Q: What does PET-OMat-S (machine-learned potential) give for orthorhombic As1 B2 P1 (Pmc2$_1$)?
A: The mean atomic volume is 12.8 A^3/atom.

Task: estimate the MACE-MPA-0 (machine-learned potential) result for TiCo (Pm-3m).
Answer: mean atomic volume 13.3 A^3/atom

Task: estimate the HSEsol result for tetragonal Cs1 Mg2 Rb1 Sb2 (P4mm).
Answer: mean atomic volume 34.4 A^3/atom

Q: What does DFT-r2SCAN give for Ti4Co (I4/m)?
A: The mean atomic volume is 15.3 A^3/atom.

Q: What does DFT-PBEsol give for monoclinic Mg3 S2 Se2 Zn1 (Pm) (2 + 2 superlattice)?
A: The mean atomic volume is 23.4 A^3/atom.

Q: What does DFT-HSE06 give for tetragonal B1 Cu1 S1 Se1 (P$\bar{4}$) (2 + 2 superlattice)?
A: The mean atomic volume is 15.5 A^3/atom.

Q: What does DFT-HSE06 give for trigonal As2 Cs3 K2 Rb1 (P3m1)?
A: The mean atomic volume is 44.1 A^3/atom.

Q: What does DFT-PBEsol give for tetragonal Cr2 Ir1 Nb4 Rh1 (P4/mmm) (2 + 2 superlattice)?
A: The mean atomic volume is 15.0 A^3/atom.

Q: What does r²SCAN-L give for trigonal Ag1 Cd1 Na1 S1 Se1 (P3m1) (3 + 3 superlattice)?
A: The mean atomic volume is 23.0 A^3/atom.

Task: estimate the DFT-r2SCAN result for cubic Ge1 W3 (Pm$\bar{3}$n).
Answer: mean atomic volume 15.3 A^3/atom

When SrGeO3 (C2/c) is measured, the volume is 15.91 Å³/atom (293 K, diffraction).
Q: What does DFT-HSE06 give for cubic perovskite SrGeO$_3$?
A: The mean atomic volume is 10.9 A^3/atom.

In the lab, Cr2B3 (Cmcm) shows a volume of 8.10 Å³/atom (diffraction).
Q: What does DFT-PBEsol give for Cr2B3 (Cmcm)?
A: The mean atomic volume is 7.7 A^3/atom.

Q: What does SevenNet-0 (machine-learned potential) give for tetragonal Ga1 Ge1 Si1 Y1 (P4/mmm) (2 + 2 superlattice)?
A: The mean atomic volume is 19.7 A^3/atom.

Q: What does DFT-PBEsol give for Hf6SnGeN2 (Amm2) (1 + 1 superlattice)?
A: The mean atomic volume is 16.4 A^3/atom.

Q: What does DFT-r2SCAN give for cubic Ta1 Ti1 (Pm$\bar{3}$m) (1 + 1 superlattice)?
A: The mean atomic volume is 17.4 A^3/atom.

Task: estimate the DFT-r2SCAN result for monoclinic Ir4 V1 W1 (P2/m) (1 + 1 superlattice).
Answer: mean atomic volume 14.3 A^3/atom

Experimentally, Li2AuSb (F-43m) has a volume of 16.71 Å³/atom (diffraction).
Task: estimate the DFT (LDA) result for Li2AuSb (F-43m).
Answer: mean atomic volume 16.9 A^3/atom

Q: What does DFT-r2SCAN give for La2FeRuAl6 (P4/mmm) (2 + 2 superlattice)?
A: The mean atomic volume is 20.0 A^3/atom.

Task: estimate the HSEsol result for orthorhombic Ag1 Ti2 Zr2 (Cmmm) (1 + 1 superlattice).
Answer: mean atomic volume 19.1 A^3/atom

As measured, YSi2 (P6/mmm) has a volume of 17.53 Å³/atom (diffraction).
Q: What does DFT (LDA) give for YSi2 (P6/mmm)?
A: The mean atomic volume is 18.1 A^3/atom.

Task: estimate the DFT-PBEsol result for orthorhombic Mg1 O3 Sn1 (Cmcm).
Answer: mean atomic volume 10.9 A^3/atom

Experiment gives Ga1 Pd1 (P213) a volume of 14.68 Å³/atom (295 K, diffraction).
Task: estimate the DFT-PBEsol result for cubic Ga1 Pd1 (Pm$\bar{3}$m).
Answer: mean atomic volume 14.4 A^3/atom

Q: What does DFT-r2SCAN give for tetragonal Cu1 Rh2 W1 (I4/mmm)?
A: The mean atomic volume is 13.7 A^3/atom.

Q: What does PET-OMAD-S+D3(BJ) (machine-learned potential) give for Li2SiTe3 (Imm2)?
A: The mean atomic volume is 27.0 A^3/atom.

Task: estimate the DFT-HSE06 result for orthorhombic Ba1 Cu1 Si2 (Cmcm).
Answer: mean atomic volume 21.3 A^3/atom

Q: What does DFT-PBEsol give for hexagonal Lu1 Y1 (P$\bar{6}$m2) (1 + 1 superlattice)?
A: The mean atomic volume is 29.5 A^3/atom.

In the lab, Cs1 Gd1 S2 (R-3m) shows a volume of 29.41 Å³/atom (293 K, diffraction).
Q: What does MACE-MPA-0+D3(BJ) (machine-learned potential) give for rhombohedral Cs1 Gd1 S2 (R$\bar{3}$m)?
A: The mean atomic volume is 29.0 A^3/atom.

Q: What does PBEsol+D3(BJ) give for tetragonal S1 Se1 Zn2 (P$\bar{4}$m2) (1 + 1 superlattice)?
A: The mean atomic volume is 20.1 A^3/atom.

Q: What does SCAN give for D019 Ti$_3$Sn?
A: The mean atomic volume is 17.7 A^3/atom.

Q: What does DFT-r2SCAN give for Co2TeSeS2 (P21) (2 + 2 superlattice) (remark: doubtful: the cells may be in different spin or electronic states, so their differences needn't come from the stated change)?
A: The mean atomic volume is 16.7 A^3/atom.

Q: What does SevenNet-l3i5 (machine-learned potential) give for tetragonal Cr1 Ni4 (I4/m)?
A: The mean atomic volume is 10.9 A^3/atom.

Q: What does DFT-r2SCAN give for monoclinic Co1 Cu1 Ti1 W1 (Pm) (remark: doubtful)?
A: The mean atomic volume is 13.6 A^3/atom.